Computed values

Task: estimate the B3LYP result for triclinic C2 O6 Pb1 Pd1 [No. 2].
Answer: calculated electronic band gap 3.89 eV

Task: estimate the HSE06 result for cubic thorium phosphide (Th3P4) [No. 220].
Answer: calculated electronic band gap 0.65 eV
Experimentally, Th3P4 (I-43d) has a band gap of 0.44 eV (experimental value quoted from Schoenes et al.).

Task: estimate the HSE06 result for tetragonal Mg6 N2 P1 Sb1 [No. 123].
Answer: calculated electronic band gap 1.90 eV

Task: estimate the HSE06 result for θ-Al2O3 [C2/m].
Answer: calculated electronic band gap 6.57 eV
Experimentally, it has a band gap of 7.4 eV (θ).